Calculated properties

Q: What does N12 give for As$_2$GaIn$_3$Sb$_2$ (Amm2) (+1% equibiaxial strain in (010))?
A: The atomic volume is 30.3 Å^3/atom.

Q: What does GAM give for lead mercury sulfide (PbHg$_4$S$_5$) (I4/mmm) (pressure: 0.5 GPa)?
A: The atomic volume is 24.3 Å^3/atom.

Task: estimate the PBEsol result for Zn4InAlO7 (P63/mmc).
Answer: atomic volume 11.6 Å^3/atom

Q: What does PBEsol give for TiCoCu intermetallic (I4mm) (pressure: 5 GPa)?
A: The atomic volume is 12.0 Å^3/atom.

Task: estimate the PET-OMat-S (machine-learned potential) result for Ir4CuPd3 (Fmm2).
Answer: atomic volume 14.5 Å^3/atom

Q: What does HSE06 give for face-centered cubic elemental silver (-1.5% equibiaxial strain in (111)) (remark: doubtful: the k-mesh, or the interpolation on it, may be too coarse)?
A: The atomic volume is 17.5 Å^3/atom.
As measured, unstrained Ag (Fm-3m) has a volume of 17.06 Å³/atom (diffraction).

Q: What does Hartree-Fock give for barium uranium nickel oxide (Ba$_2$UNiO$_6$) (Fm-3m)?
A: The atomic volume is 15.2 Å^3/atom.

Q: What does rVV10 give for C$_4$Cl$_4$S$_3$ (P-1)?
A: The atomic volume is 20.3 Å^3/atom.
When it is measured, the volume is 21.18 Å³/atom (180 K, diffraction).